DFT results

crystal & space group & functional & refractive index (RI) & optical birefringence & experiment \\
\hline
dolomite-type SrSn(BO3)2 & R-3 & r2SCAN, of the electrons alone, at long wavelengths & 1.736 & 0.118 & - \\
ordered LaGa0.125Al0.875O3 & No. 148 & HSE06, of the electrons alone, at long wavelengths & 2.044 & 0.017 & - \\
Cd2Zn2TeSe3 & C2 & HSEsol, of the electrons alone, at long wavelengths & 2.557 & 0.024 & - \\
Ba8Sr7CaBi8In8O48 & P1 & B3LYP, of the electrons alone, at long wavelengths & 2.185 & 0.011 & - \\
ordered Ge0.25Si0.75O2 & No. 154 & HSE06, of the electrons alone, at long wavelengths & 1.548 & 0.010 & - \\
barium magnesium tantalum oxide (Ba7MgTa16O48) & No. 8 & B3LYP, of the electrons alone, at long wavelengths & 1.868 & 0.241 & - \\
MnSc2O4 & Fd-3m & HSE06, on the structure from r2SCAN+U, of the electrons alone, at long wavelengths & 1.958 & 0.000 & - \\
PbHf(BO3)2 & No. 148 & r2SCAN, of the electrons alone, at long wavelengths & 1.964 & 0.096 & - \\
monoclinic HfO2 & No. 14 & r2SCAN, of the electrons alone, at long wavelengths & 2.131 & 0.083 & HfO2 (monoclinic, P21/c): refractive index 2.01 (film, at 550 nm, spectroscopic ellipsometry) \\
ilmenite-type ZnGeO3 & R-3 & r2SCAN, of the electrons alone, at long wavelengths & 2.002 & 0.043 & - \\
calcium tin oxide (Ca3Sn2O7) & No. 36 & r2SCAN, of the electrons alone, at long wavelengths & 1.933 & 0.017 & - \\
β-BiTaO4 & - & r2SCAN, of the electrons alone, at long wavelengths & 2.368 & 0.110 & - \\
PbMg7Hg8O16 & C2/m & r2SCANh, of the electrons alone, at long wavelengths & 2.200 & 0.266 & - \\
Al4GeO8 & No. 12 & HSE06, of the electrons alone, at long wavelengths & 1.724 & 0.061 & - \\
calcium zinc tin oxide (Ca23ZnSn4O32) & No. 65 & r2SCANh, of the electrons alone, at long wavelengths & 1.801 & 0.006 & - \\
strontium gallium oxide (Sr3Ga2O6) & No. 139 & HSE06, of the electrons alone, at long wavelengths & 1.887 & 0.060 & - \\